DFT results

r²SCAN predicts that Si incorporated on the Sn sublattice (site 2 of 2) in FeSn2 intermetallic (Fmmm) (1 in 24) has an electronic DOS in a window of about ±0.4 eV centered on the Fermi energy of 0.365 states/eV per atom, a net spin magnetic moment per cell of 0.000 Bohr magnetons and a max. atomic spin moment m_s of 2.255 Bohr magnetons.
PET-MAD-S 1.6 (machine-learned potential) predicts that a neutral Ag vacancy (13-fold site) in Mg5Ag5Zn2 (C2/m) (36-atom cell, from the pure elements) has an E_f of 0.74 eV.
PBEsol predicts that the (101) surface of Zr5Fe4Co (P4/mmm) (9.2 Å film) has an average nearest-neighbor distance of 2.595 Å, a geometric slab thickness excluding atomic radii of 8.411 Å and a shortest interatomic distance of 2.445 Å.
PBEsol predicts that a (100)-oriented surface of FeCuO (iron copper oxide) (P4/nmm) (11.3 Å film) (remark: not the ground state) has an average nearest-neighbor distance of 1.960 Å, a geometric slab thickness excluding atomic radii of 9.686 Å and a shortest interatomic distance of 1.834 Å.
TM predicts that Nb incorporated on the Ti sublattice in TiWSi (titanium tungsten silicide) (Pnma) (1 in 8) (remark: doubtful: it includes the strain energy of another functional's geometry) has a substitution energy E_sub of 0.36 eV.
MACE-MPA-0 (machine-learned potential) gives Au3In3Sb (gold indium antimonide) (R-3) a G_VRH of 6.55 GPa, a modulus of elasticity (Hill average) of 18.81 GPa, a C11 of 65.04 GPa, a C12 of 53.19 GPa, a C13 of 41.59 GPa and a C33 of 51.52 GPa.
r²SCAN gives As incorporated on the Ge sublattice in MgAu6Ge (magnesium gold germanide) (P4/mmm) (1 in 4) (remark: doubtful: the k-mesh, or the interpolation on it, may be too coarse) a lattice parameter along the a axis of 4.101 Å and a unit-cell edge length c of 8.373 Å.
BLYP gives Fe3S4 (iron sulfide) (C2/m) a magnetic moment per atom of 0.72 μB/atom. Experiment gives Fe3S4 (Fd-3m) a saturation moment per atom of 0.4843 μB (powder, 10 K, magnetometry).
r²SCAN predicts that Pd incorporated on the Sn sublattice in Ti2Sn intermetallic (P6_3/mmc) (16.7% Pd) has a lattice parameter along the a axis of 4.703 Å, a unit-cell edge length c of 5.616 Å, an average bond length at the dopant site (11 nearest neighbors) of 2.848 Å and a lattice volume change on a per-atom basis of -1.217 %.
vdW-DF2 gives a (100)-oriented surface of Nb2Pd intermetallic (Fmmm) (9.0 Å film) a work function φ of 3.85 eV.
r2SCAN+D3(BJ) predicts that In8P7As (Pmmm) has an electronic DOS in a window of about ±0.4 eV centered on the Fermi energy of 0.425 states/eV per atom.
r²SCAN gives a neutral C interstitial in La2YSb2 (P4/mbm) (30-atom cell) a greatest distance moved by any host atom of 0.372 Å.